CaGe₄O₉ in C2 by MACE-MPA-0 (machine-learned potential) -> bulk modulus 112 GPa
Pt₅Gd₂Si₂ in P4/mmm by SevenNet-0 (machine-learned potential) -> bulk modulus 162 GPa
Ir₂Cr in I4/mmm by SevenNet-0 (machine-learned potential) -> bulk modulus 278 GPa
SnNi₃Y₃ in Cmcm by DFT (PBEsol) -> bulk modulus 94 GPa
PtCo₈ in I4/mmm by r2SCAN meta-GGA -> bulk modulus 202 GPa
Co2Pd2Fe3 in I4mm by PET-OMat-S (machine-learned potential) (remark: doubtful: it relaxed to a cell whose proportions differ from the given one's by over 8%) -> bulk modulus 174 GPa
CrCa₆SO₇ in F4̄3m by CHGNet 0.3.0 (machine-learned potential) -> bulk modulus 76 GPa
diamond-cubic Ge in Fd-3m by r2SCAN meta-GGA -> bulk modulus 71 GPa; vs experimental value: bulk modulus = 76 GPa (isotropic aggregate from single-crystal elastic data)
NiPtGa₂N in P4/mmm, pressurized to 10 GPa by DFT (PBEsol) -> bulk modulus 214 GPa
MgPbSrH₆ in P3m1 by DFT (PBEsol) -> bulk modulus 38 GPa
MoNiCl₆ in R3̄ by r2SCAN meta-GGA -> bulk modulus 38 GPa
LiCd2InSe4 in I-42m by DFT (PBEsol) -> bulk modulus 41 GPa
Al₅Ag₂Ti in I4/mmm by HSE06 hybrid DFT -> bulk modulus 99 GPa
Ir₃Hf in Pm3̄m by PET-OMat-S (machine-learned potential) -> bulk modulus 271 GPa; vs experimental value: bulk modulus = 279 GPa (powder, high-pressure X-ray diffraction)
La3VSb5 in P63/mcm by PET-OMat-S (machine-learned potential) -> bulk modulus 57 GPa
Ba2GaNbO6 in Fm-3m by MACE-MPA-0 (machine-learned potential) -> bulk modulus 141 GPa
Pd2In in C2/m by PET-OMat-S (machine-learned potential) -> bulk modulus 127 GPa
MnCs₂F₄ in I4/mmm by r2SCAN meta-GGA -> bulk modulus 38 GPa
Al₄In₂PSb₅ in P3m1 by PET-MAD-S 1.6 (machine-learned potential) -> bulk modulus 52 GPa
PdSi in C2/m by r2SCAN meta-GGA -> bulk modulus 158 GPa
GaPdSr in P6̄2m by PET-OMat-S (machine-learned potential) -> bulk modulus 55 GPa
In3Ga2BSb6 in P3m1 by PET-OMAD-S (machine-learned potential) -> bulk modulus 48 GPa
SrNiMnGe2 in I-4m2 by MACE-MPA-0 (machine-learned potential) -> bulk modulus 68 GPa
PdNb in P4/nmm by HSE06 hybrid DFT -> bulk modulus 204 GPa